Simulation summary

According to r²SCAN, vanadium(IV) oxide(R) has a shear modulus (Hill average) of 123.9 GPa, a Young's modulus (Hill average) of 318.0 GPa, an elastic constant C11 of 323.8 GPa, an elastic constant C12 of 232.2 GPa, an elastic constant C13 of 151.7 GPa and an elastic constant C33 of 486.5 GPa.
At the GGA-PBEsol level, La2Ru6InSi3 (space group Pmm2) (+1.5% uniaxial strain along [001]) shows a mean transverse strain of -0.507 %.
Measurements on PbSnO3 (Fd-3m) find a volume of 15.39 Å³/atom (diffraction). According to GGA-PBEsol, cubic perovskite lead metastannate has a volume of 13.8 Å³ per atom.
At the MACE-MPA-0 (machine-learned potential) level, aluminum orthoniobate (space group Pnc2) (biaxial ε_∥ = -2.25%, (100) plane) shows a volume of 10.2 Å³ per atom.
According to r²SCAN, WNbAl10 (space group P312) (ε_[0001] = -1%, uniaxial) (remark: doubtful) has a density of states within about 0.4 eV of the Fermi level of 0.270 states/eV per atom.
At the GGA-PBE level, HfZrVN3 (space group P-3m1) (P-3m1 ordering, 0% unlike pairs) (remark: doubtful) shows an energy relative to the P3m1 order of 2.972 meV/atom.
At the PET-MAD-S 1.6+D3(BJ) (machine-learned potential) level, Al3AsSb2 (space group P3m1) shows a volume of 26.9 Å³ per atom.
According to PBE+D3(BJ), Mg4ZnCdO6 (space group Pm) has a theoretical band gap of 2.50 eV.
According to PBEsol+D3(BJ), Li6O2ClBr (space group P4/mmm) (ε_[001] = +3.6%, uniaxial) has a lowest optical phonon at the zone centre (negative if imaginary) of 121.2 cm⁻¹.
According to r²SCAN, Zr2HfC3 (space group I4/mmm) (on the lattice of Zr2TaC3) has a density of states within about 0.2 eV of the Fermi level of 0.118 states/eV per atom.
According to r²SCAN, PtCoOSe (space group R3m) (uniaxial [1-100] strain of +2.25%, laterally clamped) has a theoretical band gap of 0.00 eV.
At the GW (G₀W₀@PBE) level, GeSi3C4 (space group P3m1) (using the SnSi3C4 cell parameters) shows a theoretical band gap of 2.70 eV.
According to GGA-PBEsol, an isolated sheet of gallium monosulfide (uniaxial strain ε_yy = +6%, y in-plane and ⊥ shortest lattice vector) has a lowest optical phonon at the zone centre (negative if imaginary) of 62.27 cm⁻¹.
At the PET-OMAD-S (machine-learned potential) level, LuH2Cl (space group P6/mmm) (remark: without LO-TO splitting) shows a top optical phonon of 1317 cm⁻¹.
At the PET-OMat-S+D3(BJ) (machine-learned potential) level, Ga2AlSbAs2 (space group P3m1) (remark: without LO-TO splitting) shows a top optical phonon of 366 cm⁻¹.
According to GGA-PBEsol, Al8As7Sb (space group Pm) (ε_[010] = +2.4%, uniaxial) has a hole mass (harmonic mean over directions) of 0.298 m_e, an energy relative to the unstrained cell of 4.112 meV/atom and a uniaxial stress, positive in tension of 2.302 GPa.